LDA run on CaMnO3 in Pnma, (100) surface, 10.7 Å film (remark: not the ground state) finished: ionization potential = 5.83 eV
PBEsol run on La8O4Se7S in P1 finished: hole mass (harmonic mean over directions) = 0.747 m_e, energy of mixing from La2OSe2 and La2OS2 in the P21/c structure = -0.050 meV/atom
r2SCAN+rVV10 run on W4Se7Te in P3m1, #156, neutral selenium vacancy defect (site 6 of 7), pure-element reservoirs, 36-atom supercell finished: formation energy = 3.41 eV
PBEsol run on Ru2FeSn in Fm-3m, #225 finished: magnetic moment = 1.02 μB/atom [measured: saturation moment per atom 0.825 μB (Heusler, 77 K, in a field of 7 kOe)]
PBE run on HfMoCO in P3m1 finished: density of states within about 0.4 eV of the Fermi level = 0.463 states/eV per atom
r²SCAN run on zirconium nitride chloride in R-3m, #166, two-dimensional structure, 3L finished: hole mass (harmonic mean over directions) = 1.195 m_e
PET-OMat-S (machine-learned potential) run on In3GaP4 in R3m, #160, neutral indium vacancy defect (site 2 of 3), pure-element reservoirs, 32-atom supercell finished: formation energy = 3.93 eV
PBEsol+D3(BJ) run on alpha-Ga4GeO8, neutral oxygen vacancy defect (next to 2 Ga and 1 Ge), pure-element reservoirs, 26-atom supercell (remark: doubtful: it includes the strain energy of another functional's geometry) finished: formation energy = 4.82 eV
PBE run on TaNbC2 in P-6m2, #187, substitutional oxygen impurity at the carbon site (next to 3 Nb and 2 Ta), dopant: O, 25% finished: density of states within about 0.4 eV of the Fermi level = 0.524 states/eV per atom
revPBE run on CoAg in R-3m, #166, (11-20)-oriented surface, 5.4 Å thick film finished: magnetic moment = 0.91 μB/atom
r²SCAN run on ZrTiS4 in P21/m, #11, (010)-oriented surface, 7.3 Å thick film finished: electron affinity = 5.07 eV
MACE-MPA-0 (machine-learned potential) run on NiAl4 in R-3m finished: formation energy = -0.18 eV/atom
PBE+D3(BJ) run on Mo2ReS5Se in Cm finished: density of states within about 0.2 eV of the Fermi level = 0.503 states/eV per atom
AM05 run on AgAsO2 in C2, #5, (001)-oriented surface, 6.3 Å thick film finished: theoretical band gap = 2.36 eV
PBE run on TaWN2 in Imm2, #44, neutral antisite tungsten on the tantalum sublattice, 32-site supercell finished: mean outward shift of the defect site's first shell of neighbours = -0.001 Å, largest shift of a host atom = 0.022 Å
rev-vdW-DF2 run on Cr2Se2Te in R3m, #160, two-dimensional structure, 3L finished: magnetic moment = 1.20 μB/atom
PBEsol run on silicon carbide in Amm2, #38, neutral silicon vacancy defect (next to 3 C), +3% biaxial epitaxial strain on (001) (ordered-phase indexing), 32-atom simulation cell finished: mean outward shift of the defect site's first shell of neighbours = 0.255 Å, largest shift of a host atom = 0.391 Å
PBEsol run on InGa4P5 in R3m, #160, (11-20)-oriented surface, 7.8 Å thick film finished: ionization potential = 5.33 eV
PBEsol run on Cu2InAlO4 in P-3m1, #164 (remark: doubtful) finished: hole mass (harmonic mean over directions) = 2.843 m_e
LDA run on InAl3AsBi3 in Cm, #8, (010)-oriented surface, 8.9 Å thick film finished: electron affinity = 4.09 eV
PBE run on In4PAs3 in Pmm2, #25, neutral indium interstitial, pure-element reservoirs, 32-atom supercell (remark: doubtful: it includes the strain energy of another functional's geometry) finished: formation energy = 3.52 eV
PBEsol run on metallic rhodium, thin film exposing the (0001) face, thickness ≈ 11 Å, Ru substituted for the outermost Rh finished: mean distance to the nearest neighbour = 2.611 Å, height between the outermost atoms = 8.526 Å, distance from a replaced site to the nearest atom of the rest of the film = 2.592 Å
PET-OMat-S (machine-learned potential) run on Li2PbGeS4 in I-42m, (100) surface, 6.5 Å film finished: surface energy = 0.32 J/m2
GFN1-xTB (tight binding) run on NbMoS4 in P-6m2, #187 finished: theoretical band gap = 0.00 eV
RPBE run on ZnTe in F-43m finished: volume = 31.7 Å³/atom [measured: volume 28.22 Å³/atom (diffraction)]
PBE+D3 run on germanium phosphide, substitutional tellurium impurity at the phosphorus site (site 1 of 3) in a sheet, 1 in every 18 substituted (remark: doubtful) finished: work function = 3.97 eV
SCAN run on InAlSb2 in P3m1, (11-20) surface, 4.5 Å film (remark: doubtful: it includes the strain energy of another functional's geometry) finished: surface energy = 0.43 J/m2
PBEsol run on Al2CS in R3m, #160, substitutional nitrogen impurity at the carbon site, 1 in every 7 substituted finished: substitution energy = -1.99 eV
PBEsol run on AuZnGa in P-62m finished: volume = 16.4 Å³/atom
PBE run on willemite-II silicon nitride, neutral nitrogen vacancy defect, 28-site supercell finished: net spin moment of the cell = 1 μB, largest spin moment on one atom = 0.195 μB
PBEsol+U run on cobalt metavanadate in C2/m, #12, substitutional titanium impurity at the vanadium site, 1 in every 6 substituted finished: net spin moment of the cell = 10 μB, largest spin moment on one atom = 3.030 μB
PBEsol run on TiWRuCu in P4mm, #99, (110)-oriented surface, 4.4 Å thick film finished: theoretical band gap = 0.00 eV